According to r2SCAN, rhombohedral Ba$_2$NiWO$_6$ (barium nickel tungstate) (R-3m) has a V/N of 13.7 Å³/atom. When Ba2NiWO6 (Fm-3m) is measured, the volume is 13.11 Å³/atom (diffraction).
At the r2SCAN+rVV10 level, K2OsCOBr5 (Pnma) shows a V/N of 26.8 Å³/atom. In experiments on K2OsCOBr5 (Pna21), the volume is 27.87 Å³/atom (diffraction).
According to PBE, A15 trivanadium silicide (Pm-3n) has a V/N of 13.0 Å³/atom. Experimentally, it has a volume of 13.15 Å³/atom (diffraction).
According to r2SCAN+rVV10, rhombohedral CdBa$_2$O$_2$S (R3m) has a V/N of 22.8 Å³/atom.
At the r2SCAN level, hexagonal CuCs$_3$O$_3$ (P-62m) shows a V/N of 24.8 Å³/atom.
According to r2SCAN, tetragonal Al$_4$ZnNi$_2$Hf (I4/mmm) has a V/N of 14.2 Å³/atom.
At the HSE06 level, orthorhombic MnNa$_2$Te$_2$ (Ibam) shows a V/N of 30.1 Å³/atom.
According to r2SCAN, rhombohedral RhCaF$_6$ (R-3) has a V/N of 14.6 Å³/atom.
According to r2SCAN+U, tetragonal V$_3$La$_2$Li$_2$O$_{10}$ (I4/mmm) has a V/N of 10.9 Å³/atom.
According to r2SCAN, tetragonal PtFe$_3$ (P4/mbm) has a V/N of 13.1 Å³/atom. As measured, PtFe3 (Pm-3m) has a volume of 14.49 Å³/atom (diffraction).
According to r2SCAN+rVV10, CsCu3Te2 (C2/m) has a V/N of 25.1 Å³/atom.
According to r2SCAN, NaAgMoO4 (Imma) has a V/N of 13.8 Å³/atom.
According to r2SCAN, cubic GaTaOs$_2$ (Fm-3m) has a V/N of 14.9 Å³/atom.
At the r2SCAN level, Ba2Hg (P4/mmm) shows a V/N of 45.7 Å³/atom. Experimentally, Ba2Hg (I4/mmm) has a volume of 44.66 Å³/atom (diffraction).
According to r2SCAN, Li8Sb2S7 (P2) has a V/N of 21.4 Å³/atom.
According to r2SCAN, tetragonal Mn$_2$Hf$_3$ (I4/mmm) has a V/N of 19.0 Å³/atom.
According to r2SCAN+rVV10, monoclinic Er$_2$CaSe$_4$ (P2/m) has a V/N of 27.4 Å³/atom.
At the r2SCAN level, AlMoO4 (C2/m) shows a V/N of 9.8 Å³/atom.
According to r2SCAN+rVV10, cubic PaRbS$_3$ (Pm-3m) has a V/N of 28.7 Å³/atom.
According to r2SCAN, Na2Al2Sb2O7 (P-3) has a V/N of 14.9 Å³/atom.
At the r2SCANh level, cubic PbCs$_2$F$_6$ (Fm-3m) shows a V/N of 21.9 Å³/atom.
At the PBE level, orthorhombic RhLuGe (Pnma) shows a V/N of 18.1 Å³/atom. When RhLuGe (Pnma) is measured, the volume is 17.73 Å³/atom (diffraction).
At the r2SCAN level, NaYbW2O8 (I-4) shows a V/N of 12.3 Å³/atom.
At the r2SCAN+U+rVV10 level, α-VSr$_2$O$_4$ shows a V/N of 13.3 Å³/atom. Experiment gives VSr2O4 (I4/mmm) a volume of 13.22 Å³/atom (diffraction).